Calculated properties

crystal; space group; case; method; result; measured
SrCuScTe3; Cmcm; -; GW (G₀W₀@r²SCAN); "calculated least direct gap 1.51 eV; calculated band gap with spin-orbit coupling 1.04 eV; calculated least direct gap with spin-orbit coupling 1.31 eV"; -
Cs2Hg2NiBr8; C2/m; -; HSE06; "calculated least direct gap 2.96 eV; calculated band gap with spin-orbit coupling 2.94 eV"; -
Cu2GaAlTe4; I-42m; -; GW (G₀W₀@r²SCAN); "calculated least direct gap 1.29 eV; calculated band gap with spin-orbit coupling 1.07 eV; calculated least direct gap with spin-orbit coupling 1.13 eV"; Cu2GaAlTe4 (alloy, I-42d): band gap = 1.65 eV (film, optical absorption), band gap = 1.45 eV (nanostructure)
lanthanum copper oxyselenide (LaCuOSe); P4/nmm; using the r²SCAN-relaxed structure; G₀W₀@HSE06; calculated least direct gap 3.14 eV; band gap = 2.8 eV (ZrCuSiAs type)